orthorhombic zinc palladium oxide (ZnPdO2) [Pmna, #53] by GGA-PBE => cell volume per atom 12.6 Å3/atom
monoclinic hafnium zirconium nitride (HfZr3N4) [C2/m, #12], +2.4% axial strain in the [010] direction by SevenNet-0 (machine-learned potential) => cell volume per atom 12.2 Å3/atom
tetragonal Cs2Sn2Cl3Br3 [P-4m2, #115] by MACE-MPA-0+D3(BJ) (machine-learned potential) => cell volume per atom 36.6 Å3/atom
trigonal SiC (silicon carbide) [P3m1, #156] by PET-OMAD-S (machine-learned potential) => cell volume per atom 10.7 Å3/atom [observed: SiC (R3m): volume 10.36 Å³/atom (diffraction)]
trigonal Ga2AlNAs2 [P3m1, #156] by GGA-PBE => cell volume per atom 19.0 Å3/atom
Fe3Co2 [I4/mmm] by MEAM (force field) => cell volume per atom 11.7 Å3/atom
B2 CoFe [Pm-3m], +3% uniaxial strain along [111] by PET-OMat-S (machine-learned potential) => cell volume per atom 11.7 Å3/atom [observed: unstrained CoFe (Pm-3m): volume 11.66 Å³/atom (diffraction)]
trigonal lead hafnium titanium oxide (Pb3HfTi2O9) [P-3m1, #164] by GGA-PBEsol => cell volume per atom 12.7 Å3/atom